First-principles data

## SrAu5Zn (No. 119)
HSE06 results
remark: doubtful: the k-mesh, or the interpolation on it, may be too coarse
mean density of states in a window of roughly ±0.2 eV centred on E_F: 0.344 states/eV per atom

## Pb2Ge3C (No. 8), under 4 GPa pressure
r²SCAN results
first-shell Pb bond distance (max.): 2.355 Å
volume change: -5.582 %

## ScTe (No. 194)
LDA results
mean density of states in a window of roughly ±0.2 eV centred on E_F: 0.531 states/eV per atom

## UIrGa5 (No. 123), +0.5% axial strain in the [100] direction
r²SCAN results
minimum optical phonon frequency ω_min at the Γ point (imaginary modes negative): 99.70 cm⁻¹

## KLi2LaBi2 (P-3m1)
HSE06 results
computed minimum vertical band gap: 1.460 eV
hole effective mass m_h* harmonically averaged over directions: 0.209 mₑ

## ZrMn6Ge6 (No. 191), 120-degree spin ordering
HSE06 results
mean density of states in a window of roughly ±0.4 eV centred on E_F: 0.349 states/eV per atom
largest atomic spin magnetic moment: 3.886 μB
experiment: ZrMn6Ge6 (P6/mmm): ordered moment 2.15 μB (for Mn, 2 K, neutron powder diffraction)

## Cs4KCuO2Te (P4/mmm)
SevenNet-l3i5 (machine-learned potential) results
polycrystalline shear modulus in the Voigt-Reuss-Hill approximation: 7.10 GPa
E_VRH: 18.70 GPa
elastic stiffness c11: 30.56 GPa
elastic stiffness c12: 8.23 GPa
elastic stiffness c13: 10.01 GPa
elastic stiffness c33: 35.83 GPa

## CsNa2P (No. 166)
PBEsol results
remark: without LO-TO splitting
maximum zone-center phonon frequency (no LO-TO splitting): 220 cm⁻¹

## Pb2Zn5S7 (No. 160)
PBEsol results
remark: doubtful: the gap is so narrow that the bands may be inverted
hole effective mass m_h* harmonically averaged over directions: 2.570 mₑ

## Cu2Ni3Sn2 (No. 12), (001) biaxial strain, ε_∥ = +1.5%, ε_⊥ = 0
PBEsol results
mean density of states in a window of roughly ±0.2 eV centred on E_F: 0.620 states/eV per atom
ΔE vs. the undeformed cell: 4.758 meV atom⁻¹
mean in-plane normal stress in the tension-positive convention: 3.449 GPa

## Ba2CoF6 (I4/mmm)
PBEsol results
magnetic moment: 0.33 Bohr magnetons per atom

## SrTiH4 (No. 166)
vdW-DF-cx results
enthalpy of formation: -0.46 eV/atom